First-principles data

Cd5LiPd2 (space group Cmmm, orthorhombic) / AM05 (remark: doubtful: it includes the strain energy of another functional's geometry) / formation energy from the elements: -0.29 eV/atom
Ti2ZnPb (space group P4/mmm) / HSEsol / K0: 119 GPa
As4Be2SiSn (space group I-4, tetragonal), (110) in-plane biaxial strain of +1.6% / vdW-DF-cx / atomic volume: 21.2 Å^3/atom
As4Ga5P (space group Imm2, orthorhombic) / r²SCAN / ρ: 5.077 g/cm^3 / average distance from each atom to its closest neighbor: 2.417 Å / unit-cell edge length a: 3.979 Å / b-axis lattice constant: 19.88 Å / unit cell dimension c: 5.618 Å / Ga-site bond length averaged over the 4 nearest neighbours: 2.435 Å
diamond (C), -2.4% strain applied along the [111] axis / LDA / atomic volume: 5.4 Å^3/atom [lab value: unstrained C (Fd-3m): volume = 5.67 Å³/atom (293 K, diffraction)]
HgI4Li2 (space group P-42m, tetragonal) / LDA (remark: without LO-TO splitting) / highest-frequency Γ mode without LO–TO splitting: 338 cm⁻¹
L21 AlNi2Ta / AM05 (remark: without LO-TO splitting) / highest-frequency Γ mode without LO–TO splitting: 308 cm⁻¹
C2NNbTa2 (space group Cm, monoclinic) / HSE06 / atomic volume: 11.1 Å^3/atom